Simulation summary

Crystal; Space group; Case; Method; Remark; Result; measured
L21 MnFe2Si; -; +3.6% shear strain between [110] and [001]; v2-sregTM; -; magnetic moment 0.75 μB/atom; unstrained MnFe2Si (L21, Fm-3m): saturation moment per atom = 0.44 μB (spontaneous magnetisation at 4.2 or 5 K)
Cd2SnO4; Pbam; +1.2% shear strain between [001] and [010]; DFT-PBEsol; -; lowest ω_opt(Γ) (< 0 if imaginary) 73.79 cm^-1; -
Ba2SrO3; Immm; -; DFT-r2SCAN; -; "a 3.813 angstrom; b lattice parameter 5.418 angstrom; c-axis length 11.56 angstrom; ρ_calc 5.708 g/cm^3; average nearest-neighbor distance ⟨d_NN⟩ 2.654 angstrom; shortest center-to-vertex distance in the Ba coordination polyhedron 2.700 angstrom"; -
Cd3ZnTe4; Pmm2; -; Stillinger-Weber (force field); -; "Voigt–Reuss–Hill shear modulus 20.08 GPa; Hill-averaged Young's modulus 52.44 GPa; highest zone-center phonon frequency of the computed cell 257.9 cm^-1; Poisson's ratio (Hill) 0.306; polycrystalline longitudinal sound velocity 3.509 km/s; transverse acoustic velocity v_T in polycrystalline form 1.855 km/s"; -
LaCo2PtAl2; Cccm; -; DFT-HSE06; doubtful: the cell and its end members may not have kept one structure; enthalpy of mixing ΔH_mix from the P6/mmm end members LaPt3Al2 and LaCo3Al2 184.8 meV/atom; -
Y2SiS; P4/mmm; -; PET-OMAD-S (machine-learned potential); -; "Voigt–Reuss–Hill shear modulus 47.22 GPa; Hill-averaged Young's modulus 118.0 GPa; elastic stiffness c11 129.3 GPa; elastic stiffness c12 81.60 GPa; elastic stiffness c13 20.59 GPa; elastic stiffness c33 202.3 GPa"; -
rhombohedral Bi; -; +0.8% biaxial strain in the (11-20) plane; DFT-r2SCAN; -; V/N 37.1 Å^3/atom; unstrained Bi (R-3m): volume = 34.99 Å³/atom (4 K, diffraction)
Pb7Sn3; C2/m; +2% biaxial strain in the (001) plane; DFT-r2SCAN; -; calculated energy gap 0.00 eV; -
ZrPt3Si2; P6/mmm; -; DFT-PBEsol; -; bulk modulus 211 GPa; -
SrAu3Ga2; P6/mmm; -; DFT-PBEsol; -; V/N 20.2 Å^3/atom; -
Sr2Nb2S7; Cmc2_1; -; MACE-MPA-0 (machine-learned potential); doubtful: it relaxed to a cell whose proportions differ from the given one's by over 8%; lowest ω_opt(Γ) (< 0 if imaginary) 26.54 cm^-1; -
CaRuPb2O6; R-3; -; SevenNet-l3i5 (machine-learned potential); -; V/N 14.5 Å^3/atom; -
CuGePSe; R3m; -; DFT-r2SCAN; -; "a 3.847 angstrom; c-axis length 19.05 angstrom; ρ_calc 5.022 g/cm^3; average nearest-neighbor distance ⟨d_NN⟩ 2.279 angstrom"; -
Rb2CdI3Cl; Immm; -; DFT-PBEsol; -; E_f -1.35 eV atom⁻¹; -
In2Ga3P4Sb; R3m; +1.6% biaxial strain in the (0001) plane, other dimensions held; SOGGA; without LO-TO splitting; highest phonon wavenumber at q = 0 (without LO–TO splitting) 353 cm^-1; -
CrFeCoSi; F-43m; -; MS2; doubtful; "electronic DOS in a window of about ±0.2 eV centered on the Fermi energy 0.494 states/eV per atom; average Fermi velocity 2.551 10⁵ m/s; spin polarization near the Fermi level 70.63 %; largest local spin magnetic moment μ_spin 2.510 μB"; -
SnTe2; P-3m1; -; DFT (LDA); -; E_f -0.14 eV atom⁻¹; -
YZn3Al4; P4/mmm; -; HSEsol; -; V/N 17.8 Å^3/atom; -
Ca2CoPt3; R-3m; -; DFT-HSE06; not the ground state; V/N 18.3 Å^3/atom; -
TaNb2; Fd-3m; -; DFT-r2SCAN; -; "average nearest-neighbor distance ⟨d_NN⟩ 2.853 angstrom; a 7.630 angstrom; average nearest-neighbor distance around Nb (CN = 6) 2.698 angstrom"; -
K4Ta3NbO12; Im-3m; -; DFT-PBEsol; doubtful: two programs disagree under PBEsol; lowest ω_opt(Γ) (< 0 if imaginary) -84.14 cm^-1; -
Ba4TeSe3; R-3m; -; r2SCAN+D4; -; ε_s 12.1; -
Co2Zn2Ge; P-3m1; -; SevenNet-0 (machine-learned potential); -; "elastic stiffness c44 34.47 GPa; Poisson's ratio (Hill) 0.344; polycrystalline longitudinal sound velocity 4.554 km/s; transverse acoustic velocity v_T in polycrystalline form 2.223 km/s; Debye temperature Θ_D from the average sound velocity 310.1 K"; -
KZn2Cd2As3; R-3m; -; DFT-HSE06; -; electronic DOS in a window of about ±0.2 eV centered on the Fermi energy 0.031 states/eV per atom; -
Sc2In2Al3N7; R3m; -; DFT-r2SCAN; -; "lowest ω_opt(Γ) (< 0 if imaginary) 74.68 cm^-1; average κ_L at 300 K 8.255 W/(m·K); phonon thermal conductivity perpendicular to the c-axis at 300 K 9.106 W/(m·K); isotropic average of the lattice thermal conductivity tensor at 300 K in the absence of isotopic disorder 8.260 W/(m·K)"; -
Nb3Mo2Ru; P4/mmm; -; MS0; -; E_f -0.22 eV atom⁻¹; -
MoCu3; Fm-3m; -; PBEsol+DMFT; -; "long-time d-shell moment in the paramagnet (maximum over sites) 0.458 μB; highest instantaneous on-site magnetic moment of the d electrons 1.918 μB; quasiparticle mass renormalization 1.271"; -
Sc6SnSi2Te3; C2/m; -; DFT-r2SCAN; -; "electronic DOS in a window of about ±0.4 eV centered on the Fermi energy 0.223 states/eV per atom; highest zone-center phonon frequency of the computed cell 305.1 cm^-1; enthalpy of mixing ΔH_mix from the R-3m end members Sc2SiTe and Sc2SnTe 6.979 meV/atom"; -
InGa2P3; I-4m2; at 4 GPa; DFT-r2SCAN; -; relative volume variation -4.380 %; -
PbSiP2; I-42d; on the lattice of CdSiP2; DFT-r2SCAN; -; "average nearest-neighbor distance ⟨d_NN⟩ 2.295 angstrom; Pb-site bond length averaged over the 4 nearest neighbours 2.705 angstrom"; -
CaF2; Fm-3m; +1% uniaxial strain along [110]; DFT-HSE06; -; calculated energy gap 9.41 eV; unstrained CaF2 (Fm-3m): band gap = 12.0 eV (approximate value)
Nb3Sn; Pm-3n; on the lattice of Mo3Sn; r2SCAN-L; -; electronic DOS in a window of about ±0.2 eV centered on the Fermi energy 1.346 states/eV per atom; -